ZrI4 (C2/c); HSE06+D3(BJ); computed largest gap near EF: 2.659 eV; computed ε(lowest unoccupied) − ε(highest occupied): 2.659 eV
Ni4Ti3As4 (I-42m), V_Ti^0 (site 2 of 2), cell size N_atoms = 33; DFT (PBEsol); computed largest gap near EF: 0.255 eV; computed ε(lowest unoccupied) − ε(highest occupied): 0.000 eV
AgLaGeTe3 (P21/m); hybrid DFT (HSE06); computed largest gap near EF: 1.468 eV; computed ε(lowest unoccupied) − ε(highest occupied): 1.468 eV
Zn4CdSe2Te3 (Cm), Sb_Te (site 1 of 3), 8.33% Sb doping; DFT (r2SCAN); computed largest gap near EF: 1.169 eV; computed ε(lowest unoccupied) − ε(highest occupied): 0.000 eV
M-type GdTaO4 (C2/c), Nb substituting for Ta, 1 in 4; CAM-B3LYP; computed largest gap near EF: 8.649 eV; computed ε(lowest unoccupied) − ε(highest occupied): 8.649 eV; total spin moment ms of the cell: 28 Bohr magnetons; largest local spin magnetic moment μ_spin: 6.937 Bohr magnetons
W3Mg6O14N (P1), two solute atoms far from each other; optB86b-vdW (remark: doubtful); computed largest gap near EF: 1.220 eV
Sn2CdPbSe4 (P2/m), V_Sn^0 (site 2 of 2), cell size N_atoms = 32; hybrid DFT (HSE06); computed largest gap near EF: 0.264 eV; computed ε(lowest unoccupied) − ε(highest occupied): 0.000 eV
MnCoCa3O6 (R-3c); BEEF-vdW; computed largest gap near EF: 0.618 eV; computed ε(lowest unoccupied) − ε(highest occupied): 0.000 eV [lab value: MnCoCa3O6 (R-3c): band gap = 1.73 eV (film, UV-visible absorption)]
low-pressure Mg3BN3, Pb_Mg (4-fold site), 1 in every 18 substituted; B1WC; computed largest gap near EF: 2.277 eV; computed ε(lowest unoccupied) − ε(highest occupied): 2.277 eV
Cu2ZnSnSSe3 (P1), In substituting for Sn, 1 in 4; hybrid DFT (HSE06) (remark: doubtful); computed largest gap near EF: 0.883 eV [lab value: Cu2ZnSn(S0.25Se0.75)4 (alloy, kesterite, I-4): optical gap = 1.1 eV (film, solar cell absorber, S/(S+Se) ratio by EDS, external quantum efficiency)]
AlGaMgSe2Te2 (P1), Br_Se (site 1 of 2), 1 in every 10 substituted; DD-r2SCANH (remark: doubtful); computed largest gap near EF: 1.402 eV
LiMoS2 (P-1), neutral S-on-Li antisite (site 2 of 2), 32-atom cell; r2SCAN+rVV10; computed largest gap near EF: 1.020 eV; computed ε(lowest unoccupied) − ε(highest occupied): 0.000 eV